Computed values

Pb$_3$Cd$_2$Se$_5$ in #12 (biaxial ε$_∥$ = +2%, (001) plane) was studied in r²SCAN, where its theoretical bandgap equals 0.78 eV.
Within PBE, In3PAs2 in I-4m2 (remark: without LO-TO splitting) is found to have a highest Γ-point phonon frequency of 288 cm⁻¹.
TiCu in P4/nmm (-3% biaxial strain in the (001) plane) was studied in PET-MAD-S 1.6 (machine-learned potential), where its lowest zone-center optical phonon frequency (negative if imaginary) equals 187.2 cm⁻¹.
Sr2NbTiO6 in P4/mmm (+1% biaxial strain in the (001) plane, other dimensions held) was studied in PBEsol, where its average nearest-neighbor distance equals 2.153 Å, its distance from niobium to the closest atom in its first coordination shell equals 1.985 Å and its distance from niobium to the furthest atom in its first coordination sphere equals 2.003 Å.
InBNAs in #156 was studied in LDA, where its elastic constant C$_{44}$ equals 44.10 GPa, its Hill-averaged Poisson ratio equals 0.267, its speed of sound (longitudinal, polycrystalline) equals 5.990 km/s, its transverse sound velocity v$_t$ of the polycrystalline aggregate equals 3.375 km/s and its Debye temperature (elastic) equals 458.6 K.
Within PBE, CaPbZrTiO6 in Pm (+3% biaxial strain in the (010) plane, other dimensions held) (remark: doubtful) is found to have an electron effective mass m* of 1.09 m0.
Within PBEsol, Mo2Ru3Ag3 in Amm2 (+5.4% shear strain between [001] and [010]) is found to have a mean density of states in a window of roughly ±0.2 eV centred on E$_F$ of 0.677 states/eV per atom, a strain energy of 11.01 meV/atom and a shear stress of 4.309 GPa.
W$_3$MoSe$_7$Te in #156 (+1% [1-100] uniaxial strain) was studied in rev-vdW-DF2, where its volume equals 21.3 Å^3/atom.
AlBP$_2$ in #12 (-1% [010] uniaxial strain) was studied in rev-vdW-DF2, where its distance from boron to the furthest atom in its first coordination sphere equals 2.129 Å and its ⟨ε$_⊥$⟩ equals 0.162 %.
HgBe$_3$S$_2$Se$_2$ in #25 was studied in PBEsol, where its theoretical min. direct gap equals 1.482 eV.
KNbO$_3$ in #99 (biaxial ε$_∥$ = -2.4%, (001) plane) was studied in PBE+D3(BJ) (remark: doubtful: it relaxed to a cell whose proportions differ from the given one's by over 8%), where its lowest zone-center optical phonon frequency (negative if imaginary) equals 136.0 cm⁻¹, its mean electronic dielectric constant ε$_∞$ equals 5.078, its static refractive index n(0) averaged over directions equals 2.253 and its birefringence Δn (n$_e$ − n$_o$) equals -0.314. Experimentally, unstrained KNbO3 (Amm2) has an electronic permittivity of 4.69, a refractive index of 2.3 and a size of the birefringence of 0.1478 (single crystal).
Within PBE, Y$_2$AlVO$_7$ in #8 is found to have a heat of formation of -3.13 eV per atom.
CoPtGeSi in P21 was studied in PET-OMat-S (machine-learned potential), where its incompressibility equals 162 GPa.
Within PBE, rock-salt TiC is found to have a lattice parameter along the a axis of 4.332 Å, a mass density of 4.891 g cm⁻³ and an average nearest-neighbor distance of 2.166 Å. Experiment gives it a = 4.32 Å and a density of 4.93 g/cm³ (cubic, 293 K).
Na9Ga4 in Cmcm (+3% biaxial strain in the (001) plane) was studied in r²SCAN, where its perpendicular strain ε$_⊥$ along the (001) normal equals -0.332 %.
Within vdW-DF-cx, Cs2FBr in R-3m is found to have a lowest zone-center optical phonon frequency (negative if imaginary) of 52.23 cm⁻¹.